DFT results

Within DFT (PBE), TiMnIr2 (Fm-3m) is found to have a volume per atom of 15 A^3/atom.

orthorhombic LuNi3Pb3Sc2 (#38) was studied in DFT (r2SCAN), where its ΔEf equals -0.4 eV atom⁻¹.

AlC2Ta3 MAX phase was studied in DFT (PBE), where its volume per atom equals 13 A^3/atom. In the lab, it shows a volume of 13.18 Å³/atom (293 K, diffraction).

GdRhBi (P63mc) was studied in DFT (r2SCAN), where its ΔEf equals -0.8 eV atom⁻¹.

Within DFT (PBE), hexagonal Bi3Cs2Na (#194) is found to have a ΔEf of -0.3 eV atom⁻¹.

monoclinic O4SbY (#13) was studied in hybrid DFT (HSE06), where its ΔEf equals -2.4 eV atom⁻¹.

NaBaCu (P-3m1) was studied in DFT (r2SCAN), where its net spin moment equals 0.0 μB per atom.

Within an optimally tuned hybrid (PBE-based), monoclinic NaClO4·H2O (#15) is found to have a computed band gap indirectness (E_dir − Eg) from the optimally tuned hybrid of 0.03 eV, a tuned short-range Fock exchange fraction α of 47.1 % and a WF spread Ω for the orbital used to tune the hybrid of 2.55 Å².

cubic BaLi (#221) was studied in DFT (r2SCAN), where its volume per atom equals 44 A^3/atom.

beta-MnNi was studied in DFT (r2SCAN), where its volume per atom equals 12 A^3/atom. Experiment gives it a volume of 13.23 Å³/atom (diffraction).

Pt5CuGa2 (I4/mmm) (no spin) was studied in DFT (r2SCAN), where its volume per atom equals 15 A^3/atom.

Within r²SCAN+U, monoclinic nickel tungstate is found to have a D_calc of 7.91 g/cm3 and a decomposition energy ΔEd (compound minus competing phases) of -61 meV atom⁻¹.

Within DFT (r2SCAN), orthorhombic NiO4Sb (#65) is found to have a volume per atom of 10 A^3/atom.

Within DFT (PBE), MnS2 (Pnnm) is found to have a ΔEf of -0.5 eV atom⁻¹. In the lab, MnS2 (hauserite, Pa-3) shows a formation enthalpy of -0.7732 eV/atom (298.15 K).

Ag3O2 (Immm) was studied in DFT (r2SCAN), where its D_calc equals 8.31 g/cm3, its decomposition energy ΔEd (compound minus competing phases) equals 50 meV atom⁻¹, its cohesive energy per atom equals 2.96 eV atom⁻¹ and its DOS at EF equals 0.28 per eV per atom.

Within r²SCAN+rVV10, orthorhombic Ba2NiSb2 (#72) (species: BaNiSb2) is found to have an energy given off on taking up solid BaNiSb2 of 0.07 eV per formula unit and a first-step gravimetric BaNiSb2 capacity of 25.4 %.

Within hybrid DFT (HSE06), CoAlO2(OH)2 (P21/m) is found to have a computed Eg^dir of 4.29 eV.

trigonal Au4Mn (#164) was studied in DFT (r2SCAN), where its volume per atom equals 17 A^3/atom.

Within r²SCAN+D4, triclinic AlBr4NbSe4 (#2) is found to have a computed band gap of 0.0 eV.

RbAuBr4 (P21/c) was studied in HSE06 with spin-orbit coupling, where its Eg,dir − Eg (HSE06+SOC) equals 0.06 eV and its Eg(HSE06) − Eg(HSE06+SOC) equals 0.05 eV.

Within hybrid DFT (HSE06), Sc2CI2 (Ibam) is found to have a computed band gap of 2.2 eV.

rhombohedral AlB2O6Y (#148) was studied in DFT (r2SCAN), where its net spin moment equals 0.0 μB per atom.

HgHfSe2 (P-3m1) was studied in r²SCAN+rVV10, where its ΔEf equals -1.1 eV atom⁻¹.

triclinic LiS2W (#2) was studied in DFT (r2SCAN), where its D_calc equals 6.87 g/cm3, its decomposition energy ΔEd (compound minus competing phases) equals 63 meV atom⁻¹ and its cohesive energy per atom equals 4.88 eV atom⁻¹.

orthorhombic Pd2Tl (#62) was studied in DFT (r2SCAN), where its volume per atom equals 17 A^3/atom.

cubic barium yttrium tantalate (#225) was studied in TASK, where its computed band gap equals 4.8 eV. In experiments on it, the band gap is 4.6 eV (powder, diffuse reflectance).

cubic InO6ReTl2 (#225) was studied in r²SCAN+rVV10, where its D_calc equals 9.97 g/cm3, its decomposition energy ΔEd (compound minus competing phases) equals 78 meV atom⁻¹ and its cohesive energy per atom equals 4.75 eV atom⁻¹.

orthorhombic Cu2FeMnS4 (#31) was studied in DFT (r2SCAN), where its D_calc equals 4.07 g/cm3, its cohesive energy per atom equals 4.02 eV atom⁻¹ and its DOS at EF equals 0.352 per eV per atom.

hexagonal CdLaPt4 (#186) was studied in DFT (r2SCAN), where its volume per atom equals 19 A^3/atom.

cubic As3Nb2Ti2 (#199) was studied in DFT (r2SCAN), where its ΔEf equals -0.8 eV atom⁻¹.

Fe2CoPd (Fm-3m) was studied in DFT (r2SCAN), where its maximum local moment m_max equals 3.24 μ_B, its net magnetization equals 1.95 T, its absolute DOS spin polarization at EF equals 79 % and its energy change from FM to the most stable non-FM ordering equals 145 meV per magnetic atom.

Within r²SCAN+U, WMoO6 (P-1) is found to have a shear modulus of 47.4 GPa and an E-modulus of 100 GPa.